optB88-vdW run on cubic V4GaSe8 finished: V spin moment = 1.18 μB
rVV10 run on diamond-cubic Ge finished: single-crystal elastic constant C33 = 95.7 GPa, single-crystal elastic constant C44 = 50.6 GPa, single-crystal elastic constant C66 = 50.6 GPa [measured: C44 = 67.1 GPa (at room temperature, by ultrasonic waves, on a single crystal)]
r²SCANh run on Pb2VO8Se2Cl in P21, monoclinic, r2SCAN-optimized structure finished: calculated direct band gap = 2.40 eV
revPBE+D3 run on PbAg7P3S12 in P21/c, monoclinic finished: ΔE_f = -0.23 eV per atom
r²SCAN+rVV10 run on chalcopyrite ZnGeP2 in I-42d finished: single-crystal elastic constant C33 = 138 GPa, single-crystal elastic constant C44 = 71.7 GPa, single-crystal elastic constant C66 = 70.6 GPa
r²SCAN+D4 run on YAG (Al5Y3O12) in Ia-3d, cubic (remark: the highest of several) finished: LO phonon frequency at Γ = 862 cm⁻¹
B3LYP run on γ-CuI finished: TO phonon frequency at Γ = 103 cm⁻¹ [measured: zone-centre TO phonon = 133 cm⁻¹ (zincblende, 40 K)]
HSE run on LuLiF4 in I41/a, tetragonal finished: calculated electronic band gap = 9.97 eV [measured: band gap = 10.4 eV (scheelite, single crystal)]